DFT results

MACE-MPA-0 (machine-learned potential) predicts that CrTaO2S2 (space group Cmmm, no. 65) (remark: without LO-TO splitting) has a highest optical phonon frequency at Γ of 698 cm⁻¹.

HSE06@PBE predicts that Ga3AlB2N6 (space group Amm2) (at 2 GPa) has a theoretical band gap of 3.39 eV.

PBE gives TaNbN2 (space group P-6m2) (+2% biaxial strain in the (11-20) plane) a strain component in the direction normal to (11-20) of -1.181 %.

PBEsol predicts that PdCo (space group R-3m, no. 166) (-2.25% (0001) biaxial strain, out-of-plane dimension fixed) (remark: not the ground state) has a theoretical band gap of 0.00 eV. In experiments on unstrained Pd0.5Co0.5 (alloy), the band gap is 0 eV (metallic, no gap).

PBE+D3 predicts that CuAu-ordered InGaSb2 (-4.5% biaxial strain parallel to (110)) has a strain energy per atom of 30.40 meV/atom and an average in-plane normal stress (+ tensile, − compressive) of -3.495 GPa.

PBE+U predicts that Sn2TiSiO8 (space group I-4m2, no. 119) has a directionally averaged hole effective mass (harmonic mean) of 4.308 m_0.

MACE-MPA-0 (machine-learned potential) gives Hf2SiGe (space group Pmmm, no. 47) a lowest optical-branch frequency at the BZ center (negative for an imaginary mode) of 44.47 cm⁻¹.

PBE predicts that PtNiGeSi (space group Pm, no. 6) has a N(E) within ~0.2 eV of E_F of 0.326 states/eV per atom.

MACE-MPA-0 (machine-learned potential) gives Ni3PdSi4 (space group Pm, no. 6) (uniaxial strain ε = -2.4% along [010]) a strain energy per atom of 1.557 meV/atom and a σ_uniaxial (tensile > 0) of -1.633 GPa.

GFN1-xTB (tight binding) predicts that wurtzite gallium phosphide has an average volume per atom of 22.5 A^3/atom. In experiments on GaP (F-43m), the volume is 20.24 Å³/atom (diffraction).

PET-OMat-S (machine-learned potential) gives CoZnSiO4 (space group Imma, no. 74) (+2% biaxial strain parallel to (100)) a strain energy per atom of 8.174 meV/atom and an average in-plane normal stress (+ tensile, − compressive) of 6.216 GPa.

r2SCAN+D3(BJ) predicts that LiInS2 (space group P3m1) has a formation energy per atom of -1.10 eV atom⁻¹.

MACE-MPA-0 (machine-learned potential) predicts that FePtNi2 (space group P-6m2, no. 187) (uniaxial strain ε = +2.4% along [1-100]) has a strain energy per atom of 4.065 meV/atom and a σ_uniaxial (tensile > 0) of 4.412 GPa.

r²SCAN predicts that BST50 (BaSrTi2O6) (space group P4mm, no. 99) (+1.6% biaxial strain parallel to (001)) has an average volume per atom of 12.6 A^3/atom.

PBEsol predicts that CoTiNi2Ge4 (space group Pm, no. 6) (+3% (100) biaxial strain, out-of-plane dimension fixed) (remark: doubtful) has a longest Co–X distance (X = first-shell neighbor) of 3.023 angstrom.

r²SCAN predicts that potassium tetrafluoromanganate(II) (K2MnF4) (space group I4/mmm, no. 139) (+1.5% strain along the [110] axis, no transverse cell relaxation) has a largest single-site spin moment (m_max) of 4.474 μ_B. Experimentally, unstrained K2MnF4 (K2NiF4 type, I4/mmm) has an ordered moment of 4.54 μB (single crystal, for Mn, 4.2 K, neutron scattering).